Calculated properties

When ordered Zr0.5Hf0.5O2 (#119) is calculated with DFT (PBEsol), the calculated bandgap is 4.01 eV. We ran GLLB-SC on Mg2TiGeO6 (R3) and found that its calculated bandgap is 5.84 eV. When ordered Sn0.5Si0.5C (#115) is calculated with HSE06@PBE, the calculated bandgap is 1.91 eV. When InZnSiN3 (Cc) is calculated with HSE06@PBE, the calculated bandgap is 2.84 eV. When ordered Ga0.5Al0.5Sb (#160) is calculated with DFT (PBE), the calculated bandgap is 0.15 eV. We ran HSE06@PBE on cubic barium dichloride (-0.75% uniaxial strain along [001]) and found that its calculated bandgap is 6.72 eV. We ran TPSS on Pt5Te4 (P21/c) (on the lattice of Pt5Se4) and found that its calculated bandgap is 0.00 eV. We ran GW (G₀W₀@PBE) on AlB2N3 (#8) (at 3 GPa) and found that its calculated bandgap is 4.51 eV. We ran AM05 on Al3PAsSb (#156) and found that its calculated bandgap is 0.51 eV. We ran DFT (PBEsol) on CuHfTiBi3 (#25) and found that its calculated bandgap is 0.00 eV. When YNiPdAl3 (#194) is calculated with DFT (PBEsol), the calculated bandgap is 0.00 eV. We ran DFT (LDA) on Ta3Nb3C2N (P3) and found that its calculated bandgap is 0.00 eV. We ran PBE0@PBE on Mo2S3Se (P3m1) (+2.4% uniaxial strain along [11-20]) and found that its calculated bandgap is 1.80 eV. Experiment gives Mo2S3Se (alloy, P63/mmc) an optical gap of 1.79 eV (1 layer, photoluminescence). We ran HSE06@PBE on ordered Ga0.8Al0.2P (#8) (+1% biaxial strain in the (001) plane) and found that its calculated bandgap is 2.19 eV. When Pb2TeS (R-3m) (+2% uniaxial strain along [11-20]) is calculated with hybrid DFT (HSE06), the calculated bandgap is 0.77 eV. When TiIrSi (#62) (+3.6% uniaxial strain along [010]) is calculated with DFT (PBEsol), the calculated bandgap is 0.00 eV. We ran vdW-DF on Pd2PSb2Cl (P21) and found that its calculated bandgap is 0.00 eV. When Ti2VMoSi8 (#21) (+6.75% shear strain between [100] and [001]) is calculated with DFT (PBEsol), the calculated bandgap is 0.00 eV. When cuprite-type disilver oxide is calculated with hybrid DFT (HSE06), the calculated bandgap is 1.11 eV. When it is measured, the band gap is 1.2 eV (300 K). We ran DFT (PBE) on Zr2MoN3 (#164) (on the lattice of Ti2MoN3) and found that its calculated bandgap is 0.00 eV. When NiCu4Al7 (Pmmm) is calculated with DFT (LDA), the calculated bandgap is 0.00 eV. We ran PW91 on cubic zinc monosulfide (-2% uniaxial strain along [111]) and found that its calculated bandgap is 2.10 eV. When unstrained ZnS (sphalerite, F-43m) is measured, the band gap is 3.6 eV (at Γ). We ran DFT (PBE) on a sheet of WMoSe4 (+2.4% uniaxial strain in its plane, at right angles to a shortest lattice vector) and found that its calculated bandgap is 1.49 eV. When antifluorite dipotassium selenide is calculated with GW (G₀W₀@PBE), the calculated bandgap is 3.73 eV. When LaLuO3 (R-3c) is calculated with LDA (VWN), the calculated bandgap is 3.82 eV. In the lab, LaLuO3 (perovskite, Pnma) shows an optical gap of 5.6 eV. We ran DFT (PBE) on SrPbTi2O6 (#25) (+1.6% biaxial strain in the (100) plane) and found that its calculated bandgap is 1.99 eV. In experiments on Pb0.5Sr0.5TiO3 (alloy), the optical gap is 3.55 eV (film). When SrCaZr2O6 (#44) is calculated with PBE0@PBE, the calculated bandgap is 6.43 eV. We ran DFT (PBEsol) on PbCl2-type ytterbium(II) hydride (+2% uniaxial strain along [100], other dimensions held) (remark: 4f levels left out) and found that its calculated bandgap is 2.74 eV. We ran PBE+U on NiSnNb2O8 (#12) (+1% biaxial strain in the (001) plane, other dimensions held) and found that its calculated bandgap is 2.94 eV. We ran rev-vdW-DF2 on NaLiPb2Cl6 (#123) (at 3 GPa) and found that its calculated bandgap is 0.63 eV. We ran HSE06@PBE on Al3Ta3N8 (P-6) (at 5 GPa) and found that its calculated bandgap is 2.05 eV. We ran DFT (r2SCAN) on AgCu4Al5 (C2/m) and found that its calculated bandgap is 0.00 eV.